compound, space group, case, measured, functional, remark, V/N [A^3/atom]
In₂Li₂SiS₆, Cc, -, "volume 21.87 Å³/atom (296 K, diffraction)", MACE-MPA-0+D3(BJ) (machine-learned potential), -, 21.3
RhOsLa₂Si₄, Amm2, -, -, SevenNet-0 (machine-learned potential), -, 19.2
GdY3Cu2O8, Amm2, -, -, CHGNet 0.3.0 (machine-learned potential), -, 12.7
AuYOS, Cmme, -, -, r²SCAN, -, 17.6
Zn₄KAs₃, P4/mmm, -, -, LDA, -, 20.4
Pt4NiHg, P4/mmm, -, -, MACE-MPA-0 (machine-learned potential), -, 15.7
C₆H₈N₂O₂, P2₁/c, -, "volume 8.64 Å³/atom (173 K, diffraction)", rVV10, -, 8.5
Al₂Na₂As₃, P2₁/c, biaxially strained by -1.2% in the (010) plane, unstrained Al2Na2As3 (P21/c): volume 22.70 Å³/atom (diffraction), PBEsol, -, 22.0
TiPd2, I4/mmm, at 5 GPa, -, r²SCAN, -, 14.9
Bi₂CdS₄, R3̄m, uniaxially strained by -1.5% along [11̄00], -, MACE-MPA-0+D3(BJ) (machine-learned potential), -, 24.0
Fe12NiPd3, Pm-3m, -, -, SOGGA, -, 12.0
RuCoSi4, R-3m, at 15 GPa, -, PET-OMat-S (machine-learned potential), -, 13.0
NbTi₃Li₂O₈, P4₃32, -, -, PET-OMat-S (machine-learned potential), -, 11.1
ScBi₃S₃Te₃, Pm, -, -, rev-vdW-DF2, -, 29.2
AlIn₂N₂As, P3m1, -, -, BEEF-vdW, -, 18.1
Ir₂Ta, Fd3̄m, -, -, MACE-MPA-0 (machine-learned potential), -, 16.0
Ag7Cu, P4/mmm, -, -, PET-OMAD-S (machine-learned potential), -, 16.0
SnNiIr₂, P4/mmm, -, -, PBEsol, -, 14.5
InAl₃Ru₂Ag, Amm2, biaxially strained by +3.6% in the (001) plane, -, r²SCAN, -, 16.0
Ge3S2Te4, P3m1, at 4 GPa, -, rev-vdW-DF2, -, 22.8
CdLaCsTe₃, Cmcm, -, "volume 39.28 Å³/atom (293 K, diffraction)", PBEsol, -, 38.6
RuMg₂H₆, Fm3̄m, pressure: 6 GPa, -, MS2, -, 7.4
AlCuO₂, I4̄2d, -, AlCuO2 (R-3m): volume 10.04 Å³/atom (diffraction), PBEsol, -, 10.8
ScSb₃Se₄TeS, Pm, pressure: 4.5 GPa, -, rev-vdW-DF2, -, 24.7
BiH₃, Ama2, -, -, rev-vdW-DF2, doubtful, 18.2
Al6P4SbAs, C222, -, -, GFN1-xTB (tight binding), -, 21.9
PtSnHfSe₆, R3, pressure: 1 GPa, -, PET-OMat-S+D3(BJ) (machine-learned potential), -, 23.1
AuKTeSe₂, C2/c, -, -, OFR2, -, 29.2
NiCo₂W, P4/mmm, uniaxially strained by +2.4% along [001], -, PBEsol, -, 11.4
AlIn₂Se₄, I4̄, biaxially strained by +0.75% in the (001) plane, -, PBEsol, -, 28.3
NiPt₄Fe₅, P4/mmm, -, -, PBEsol, -, 12.9
MoV₄Hf, Cmmm, -, -, r²SCAN, -, 15.1